Simulation summary

At the r²SCAN+rVV10 level, Ta2CSe2 (P-3m1) shows a mean atomic volume of 17 Å³ per atom.
According to HSE06+D3, BiBrCdSe2 (Pnma, #62) has a mean atomic volume of 26 Å³ per atom. Measurements on it find a volume of 27.14 Å³/atom (293 K, diffraction).
At the r²SCAN+rVV10 level, B2 InRh shows a mean atomic volume of 16 Å³ per atom. When it is measured, the volume is 16.32 Å³/atom (diffraction).
According to r²SCAN, CsCl-type YZn has a mean atomic volume of 23 Å³ per atom. Experiment gives it a volume of 22.90 Å³/atom (diffraction).
At the r²SCAN level, K2NaSb (P6_3/mmc, #194) shows a mean atomic volume of 38 Å³ per atom.
At the PBE level, CsGa2Ni4Se2 (P4/mmm, #123) (without spin polarization) shows a mean atomic volume of 19 Å³ per atom.
At the r²SCAN level, O4SiTl2Zn (R3, #146) shows a mean atomic volume of 15 Å³ per atom.
According to r²SCAN+rVV10, BrCl6Pb2Tl (P2_1/m, #11) has a mean atomic volume of 28 Å³ per atom.
At the r²SCAN level, CaGe3Th (Cmcm, #63) shows a mean atomic volume of 23 Å³ per atom.
At the r²SCAN level, CrB-type SiY shows a mean atomic volume of 22 Å³ per atom.
At the r²SCAN level, LaNiSi (I41md) shows a mean atomic volume of 20 Å³ per atom.
According to r²SCAN, anhydrite (CaSO4) (Cmcm) has a mean atomic volume of 13 Å³ per atom. In the lab, CaSO4 (Cmcm) shows a volume of 12.72 Å³/atom (diffraction).
At the optB86b-vdW level, CdCs (R-3m, #166) shows a mean atomic volume of 54 Å³ per atom.
According to PBE, CsRu2S2 (I4/mmm) has a mean atomic volume of 22 Å³ per atom.
At the r²SCAN+rVV10 level, ClY (R-3m, #166) shows a mean atomic volume of 28 Å³ per atom.
According to r²SCAN, CHfLiN3 (R-3m, #166) has a mean atomic volume of 12 Å³ per atom.
According to r²SCAN, MgPt2Au (P2/m) has a mean atomic volume of 16 Å³ per atom.
According to r²SCAN+rVV10, BeCs2O2 (P2_1/c, #14) has a mean atomic volume of 21 Å³ per atom.
According to r²SCAN, Ta2In2C (R-3m) has a mean atomic volume of 17 Å³ per atom.
At the PBE level, Au5Ba4Rb (Cmcm, #63) shows a mean atomic volume of 35 Å³ per atom.
At the r²SCAN+rVV10 level, Bi2BrO4Y (P4/mmm, #123) shows a mean atomic volume of 17 Å³ per atom. Measurements on Bi2BrO4Y (P4/mmm) find a volume of 17.10 Å³/atom (diffraction).
At the PBE level, Ba2Pt (Fm-3m, #225) shows a mean atomic volume of 38 Å³ per atom.
At the r²SCAN+rVV10 level, BaBe2O3 (Fddd, #70) shows a mean atomic volume of 13 Å³ per atom.
At the r²SCAN+rVV10 level, Se3SnTh (Pnma, #62) shows a mean atomic volume of 28 Å³ per atom.
According to r²SCAN, CaGe2LaRh2 (Pmma, #51) has a mean atomic volume of 21 Å³ per atom.
According to r²SCAN, InLa2Pd2 (P4/mbm, #127) has a mean atomic volume of 25 Å³ per atom.
At the r²SCAN level, Ca3NdNi4 (R-3m, #166) shows a mean atomic volume of 25 Å³ per atom.
At the r²SCAN level, Mg2In (P-62m) shows a mean atomic volume of 23 Å³ per atom.
According to r²SCAN, PPd6Si2 (P-62m, #189) has a mean atomic volume of 14 Å³ per atom.
According to r²SCAN, α-Ir2NdSi2 has a mean atomic volume of 17 Å³ per atom.
According to r²SCAN, Nb2O13Pb3Ta2 (Pmma, #51) has a mean atomic volume of 15 Å³ per atom.
According to r²SCAN+rVV10, LiNdSe2 (I4_1/amd, #141) has a mean atomic volume of 25 Å³ per atom.